{"compound": "Zn4S3O", "space_group": "Cm", "system": "-2.4% biaxial strain in the (010) plane", "method": "PBEsol", "volume per atom [Å^3/atom]": 16.8}
{"compound": "HfSSe", "space_group": "P3m1, No. 156", "system": "biaxial ε∥ = +1.5%, (0001) plane", "method": "vdW-DF", "volume per atom [Å^3/atom]": 26.4}
{"compound": "MoP", "space_group": "P63/mmc, No. 194", "system": "-1.5% strain applied along the [1-100] axis", "method": "PBE", "volume per atom [Å^3/atom]": 14.4, "experiment": "unstrained MoP (P-6m2): volume 14.35 Å³/atom (diffraction)"}
{"compound": "CaHfNi2C2", "space_group": "P-4m2, No. 115", "system": "biaxial ε∥ = -2%, (001) plane", "method": "LDA", "volume per atom [Å^3/atom]": 13.2}
{"compound": "WTi3O8", "space_group": "C222, No. 21", "system": "biaxial ε∥ = +1.5%, (010) plane", "method": "SevenNet-l3i5 (machine-learned potential)", "volume per atom [Å^3/atom]": 12.5}
{"compound": "Pd11Ni2Ga3Al2", "space_group": "C2/m, No. 12", "method": "PBE", "volume per atom [Å^3/atom]": 14.5}
{"compound": "Li2GeTeO6", "space_group": "R3, No. 146", "method": "PET-OMat-S (machine-learned potential)", "volume per atom [Å^3/atom]": 9.8}
{"compound": "Li2Ag4O3", "space_group": "P-3m1, No. 164", "method": "SevenNet-0 (machine-learned potential)", "volume per atom [Å^3/atom]": 14.1}
{"compound": "ordered In0.5Ga1.5O3", "space_group": "Cm, No. 8", "method": "vdW-DF2", "volume per atom [Å^3/atom]": 13.1}
{"compound": "ordered PbS0.5Se0.5", "space_group": "P4/nmm, No. 129", "method": "PBEsol", "volume per atom [Å^3/atom]": 27.1}
{"compound": "BaSrHf2O6", "space_group": "P4/mmm", "system": "-1% uniaxial strain along [110]", "method": "PBEsol", "volume per atom [Å^3/atom]": 14.0}
{"compound": "CsCoSi3O8", "space_group": "C2", "method": "PBE+U", "volume per atom [Å^3/atom]": 16.1}
{"compound": "MnFePtNi", "space_group": "Pmmm, No. 47", "method": "PET-OMat-S (machine-learned potential)", "volume per atom [Å^3/atom]": 12.9}
{"compound": "Al6P5As", "space_group": "P-4m2", "method": "LDA", "volume per atom [Å^3/atom]": 20.5}
{"compound": "SnGeBi2Te5", "space_group": "Cm, No. 8", "method": "PBEsol", "volume per atom [Å^3/atom]": 32.4}
{"compound": "Ag2ZnC4N4S4", "space_group": "C2/c, No. 15", "system": "+1.5% strain applied along the [100] axis", "method": "PET-OMat-S (machine-learned potential)", "volume per atom [Å^3/atom]": 22.5, "experiment": "unstrained Ag2ZnC4N4S4 (C2/c): volume 19.50 Å³/atom (178 K, diffraction)"}
{"compound": "Fe4As", "space_group": "P-43m, No. 215", "method": "PET-OMat-S (machine-learned potential)", "volume per atom [Å^3/atom]": 15.5}
{"compound": "2H-SnS2", "space_group": "P-3m1", "method": "PBE+D3(BJ)", "volume per atom [Å^3/atom]": 22.5}
{"compound": "WMoSe2Te2", "space_group": "P21/m, No. 11", "system": "biaxial ε∥ = +1.6%, (001) plane", "method": "PBE+D3(BJ)", "volume per atom [Å^3/atom]": 23.0}
{"compound": "Cs2AuCuO2", "space_group": "C2/m, No. 12", "method": "r²SCAN", "volume per atom [Å^3/atom]": 28.2}
{"compound": "Cd3MgZn2O6", "space_group": "P31m, No. 157", "system": "+0.5% strain applied along the [11-20] axis", "method": "r²SCAN+D3(BJ)-ATM", "volume per atom [Å^3/atom]": 13.8}
{"compound": "B2 RuAl", "space_group": "Pm-3m, No. 221", "system": "-3% strain applied along the [001] axis", "method": "PET-OMAD-S (machine-learned potential)", "volume per atom [Å^3/atom]": 13.0, "experiment": "unstrained RuAl (Pm-3m): volume 13.39 Å³/atom (diffraction)"}
{"compound": "CrTaTe4", "space_group": "P-6m2, No. 187", "method": "rev-vdW-DF2", "remark": "doubtful: the cells may be in different spin or electronic states, so their differences needn't come from the stated change", "volume per atom [Å^3/atom]": 26.2}
{"compound": "NiCu2Al3", "space_group": "Fmm2, No. 42", "method": "vdW-DF-C09", "volume per atom [Å^3/atom]": 13.5}